Calculated properties

## TaNb3P4 (C2), -0.5% uniaxial strain along [100]
GGA-PBEsol results
volume: 15.5 Å³/atom

## ZrO2 (P42/nmc)
GGA-PBE results
volume: 11.5 Å³/atom
observed: volume 11.16 Å³/atom (diffraction)

## FeCoC2O6 (R-3)
DFT-LDA results
volume: 8.8 Å³/atom

## SrMn2Sb2 (P-3m1)
GGA-PBEsol results
remark: not the ground state
volume: 24.6 Å³/atom

## AlPb2NbO6 (Pmm2)
GGA-PBE results
volume: 12.7 Å³/atom

## Mn6O5F7 (C2)
PBE+U results
volume: 12.0 Å³/atom

## Rb4ZrSe4 (P-43m)
PET-OMat-S (machine-learned potential) results
volume: 39.4 Å³/atom

## CsGa7 (R-3m), +1% [0001] uniaxial strain
PET-OMat-S (machine-learned potential) results
volume: 24.2 Å³/atom
observed: unstrained CsGa7 (R-3m): volume 22.97 Å³/atom (diffraction)

## NaBiF6 (Fm-3m)
GGA-PBEsol results
volume: 20.2 Å³/atom
observed: NaBiF6 (R-3): volume 16.36 Å³/atom (diffraction)

## ordered Ba0.5Sr0.5HfO3 (I-42m), (110) in-plane biaxial strain of +1%
GGA-PBE results
volume: 14.7 Å³/atom

## ordered In0.5Al0.5P0.5Sb0.5 (R3m), +2% [11-20] uniaxial strain
MACE-MPA-0+D3(BJ) (machine-learned potential) results
volume: 27.2 Å³/atom

## TiSSe (P63mc)
vdW-DF-cx results
volume: 20.5 Å³/atom